## trigonal Sr3Ni2H9 (space group P-3m1)
DFT-r2SCAN results
highest magnetic moment on any atom: 0.62 μB
magnetization: 0.00 T
absolute value of the spin polarization at E_F: 0.00 %
magnetic energy difference ΔE = E_other − E_FM (lowest-energy other order): -24 meV per magnetic atom

## orthorhombic Ca2HgSb (space group Amm2)
r2SCAN+rVV10 results
ΔE_f: -0.93 eV per atom

## Co2TiGe (space group Fm-3m), (211) surface
DFT-r2SCAN results
surface energy per unit area: 2.48 J/m2

## orthorhombic CdZn4Se4S (space group Imm2)
r2SCAN+rVV10 results
bulk modulus B_0: 67 GPa

## orthorhombic IrGe (space group Pnma)
DFT-PBEsol results
ΔE_f: -0.33 eV per atom
measured: formation enthalpy = -66.2 kJ/mol (by direct synthesis calorimetry)

## double perovskite La2MnTiO6
r2SCAN+U results
V/N: 12.8 A^3/atom

## K4CdAs2 (space group R-3m)
r2SCAN+rVV10 results
calculated bandgap energy: 0.96 eV

## orthorhombic MnFe2B4 (space group Immm)
DFT-PBEsol results
bulk modulus B_0: 305 GPa